First-principles data

## MgPdO$_{3}$ (space group P6$_{3}$/mmc, no. 194)
PBEsol results
static ε$_{r}$: 7.2

## ZrTiPd$_{2}$Si$_{2}$ (space group P-4m2, no. 115)
PBEsol results
remark: doubtful
static ε$_{r}$: 24.2

## AlB5N6 (space group P3m1), at 6 GPa
PBEsol results
static ε$_{r}$: 7.9

## HfSiO$_{4}$ (space group Cmmm, no. 65)
PBEsol results
static ε$_{r}$: 21.8
experiment: HfSiO4 (amorphous): static permittivity = 11

## Li$_{2}$ZnTi$_{3}$O$_{8}$ (space group P2$_{1}$3, no. 198), -1.6% biaxial strain in the (001) plane
r2SCAN results
static ε$_{r}$: 27.3
experiment: unstrained Li2ZnTi3O8 (alloy, P4332): static permittivity = 26.8 (Hakki-Coleman microwave resonator)

## Rb$_{2}$TeO$_{4}$ (space group I4/mmm, no. 139)
PBEsol results
static ε$_{r}$: 14.9

## La$_{2}$Zr$_{2}$O$_{7}$ (space group P2$_{1}$, no. 4)
r2SCAN results
static ε$_{r}$: 29.7
experiment: La2Zr2O7 (Fd-3m): static permittivity = 25 (ceramic)

## Mg$_{2}$TaN$_{3}$ (space group C2/c, no. 15)
PBEsol results
static ε$_{r}$: 22.0